WMo5N3 (space group P3m1), +3% biaxial strain in the (0001) plane; DFT (PBEsol); atomic volume: 12.1 A^3/atom
SnPt4S7Se3 (space group #156), at 6 GPa; r2SCAN+D3(BJ); computed bandgap: 0.00 eV
CI3F3Sn (space group #12); rVV10 (remark: without LO-TO splitting); highest optical phonon frequency at Γ: 1018 cm-1
Y4Ag3In (space group P4/mmm); DFT (r2SCAN); DOS within ~0.2 eV of E_F: 0.683 states/eV per atom
CrMoCN (space group #156), +1% biaxial strain in the (0001) plane; r2SCAN+rVV10; computed bandgap: 0.00 eV
lithium tantalum bismuth oxide Li6TaBiO8 (space group #42), -3% uniaxial strain along [010]; DFT (r2SCAN); E_strain: 4.278 meV atom⁻¹; uniaxial stress (tension positive): -4.803 GPa
zirconium silicide ZrSi2 (space group #180); DFT (PBEsol); atomic volume: 16.3 A^3/atom [experimental value: ZrSi2 (Cmcm): volume = 16.71 Å³/atom (diffraction)]
ordered Ta0.3Nb0.7 (space group #12), -0.5% biaxial strain in the (010) plane; DFT (r2SCAN); DOS within ~0.2 eV of E_F: 1.377 states/eV per atom; E_strain: 0.583 meV atom⁻¹; average in-plane stress (tensile positive): -1.055 GPa